HSE06 run on AlCaGaSe3Te (space group P1) finished: calculated lowest direct bandgap = 3.098 eV, harmonic average of the effective mass of holes over crystal directions = 0.887 m_0
DD-PBE0 run on FLuS (space group R-3m), +3.38% shear, axes [0001] and [11-20] finished: calculated lowest direct bandgap = 4.758 eV
HSE06 run on Cd3Pb2S6Sn (space group P3m1) finished: calculated lowest direct bandgap = 1.069 eV
MN12-SX run on HgMg2Te4Zn (space group Pm) finished: calculated lowest direct bandgap = 1.463 eV
r²SCAN+rVV10+SOC run on BiS6SbSc2 (space group Cm), at the lattice parameters of Sc2BiSbSe6 finished: calculated lowest direct bandgap = 1.139 eV
HSE06 run on BaLaO6SrTa (space group Cm) finished: calculated lowest direct bandgap = 5.374 eV
Hartree-Fock run on CuBS2 (space group I-42d), +2.25% shear strain between [110] and [001] finished: calculated lowest direct bandgap = 9.370 eV [experiment: CuBS2 (I-42d): optical gap = 3.61 eV (at an unstated temperature, by diffuse reflectance, on a powder)]
r²SCAN run on AsCdGe2HgP3 (space group P1), at the lattice parameters of ZnHgGe2P3As finished: calculated lowest direct bandgap = 0.923 eV
WC run on CsH4NiRb (space group I-4m2), at the lattice parameters of CsRbPdH4 finished: calculated lowest direct bandgap = 1.266 eV
HSE06 run on CuAgCrO4 (space group I-4) finished: calculated lowest direct bandgap = 1.576 eV
HSE06 run on AgC2N3 (space group Pnma), under 2 GPa pressure finished: calculated lowest direct bandgap = 5.204 eV
r²SCAN run on O10Sn3Sr4 (space group I4/mmm) finished: calculated lowest direct bandgap = 3.116 eV
HSE06 run on CaNiCl6 (space group R-3) finished: calculated lowest direct bandgap = 1.966 eV, isotropic shear modulus μ (Hill approximation) = 12.87 GPa, polycrystalline Young's modulus (Hill) = 32.88 GPa, elastic stiffness coefficient c11 = 38.38 GPa, elastic stiffness coefficient c12 = 10.47 GPa, elastic stiffness coefficient c13 = 19.85 GPa
HSE06 run on CTe2 (space group Pbcn) finished: calculated lowest direct bandgap = 1.368 eV
HSE06 run on LaBiIn2O6 (space group Pmn21), +1% biaxial strain in the (010) plane, other dimensions held finished: calculated lowest direct bandgap = 3.986 eV, median optical transition energy E_med = 7.751 eV
DD-r²SCANH run on AlO4W (space group C2/m) finished: calculated lowest direct bandgap = 2.765 eV
r²SCAN+D3(BJ) run on CaZnAsI (space group R-3m), +5.4% shear strain between [1-100] and [0001] finished: calculated lowest direct bandgap = 1.050 eV
DD-PBE0 run on AlH5Na2 (space group P4/mmm) finished: calculated lowest direct bandgap = 4.706 eV, median optical transition energy E_med = 9.661 eV
r²SCAN run on BaSnZrTiO6 (space group P4mm) finished: calculated lowest direct bandgap = 2.357 eV
HSE06 run on GaAl3BP5 (space group R3m), on the lattice of GaAl3BAs5 finished: calculated lowest direct bandgap = 1.532 eV
HSE06 run on As2STe2 (space group R-3m), on the lattice of Sc2STe2 finished: calculated lowest direct bandgap = 1.069 eV
PBE0 run on 4H-SZn, +1.8% shear, axes [0001] and [1-100] finished: calculated lowest direct bandgap = 3.920 eV [experiment: unstrained SZn (4H, P63mc): band gap = 3.85 eV]
HSE06 run on La3AsS3 (space group P21/m), -0.8% uniaxial strain along [001] finished: calculated lowest direct bandgap = 0.786 eV, strain energy = 0.447 meV atom⁻¹, longitudinal stress in uniaxial tension (+) or compression (−) = -0.621 GPa
M11-L run on Cd5S2Se3 (space group I4/mmm), uniaxially strained by -3.6% along [001] finished: calculated lowest direct bandgap = 1.577 eV
LDA run on C2H6O6 (space group P21/c), at 1.5 GPa finished: calculated lowest direct bandgap = 3.708 eV
B1WC run on C12H18Cd2Cl4N6S2 (space group P-1) finished: calculated lowest direct bandgap = 4.399 eV
rMGGAC run on Cs3NaSe4 (space group Immm), at the lattice parameters of Cs3NaTe4 finished: calculated lowest direct bandgap = 1.684 eV
GW (G₀W₀@r²SCAN) run on Al2PbZrO6 (space group R3) finished: calculated lowest direct bandgap = 5.388 eV, median optical transition energy E_med = 10.16 eV
HSE06 run on La2LuO6Sc (space group P-6m2) finished: calculated lowest direct bandgap = 3.047 eV, harmonic average of the effective mass of holes over crystal directions = 1.605 m_0
SCAN run on O6SrTeZr (space group P312) finished: calculated lowest direct bandgap = 3.497 eV
evGW0@r²SCAN run on As4B2GaIn (space group P1) finished: calculated lowest direct bandgap = 0.640 eV
rVV10 run on rock-salt AlN, uniaxially strained by +0.75% along [001] finished: calculated lowest direct bandgap = 5.053 eV [experiment: AlN (F-43m): smallest direct gap = 5.93 eV (film, spectroscopic ellipsometry)]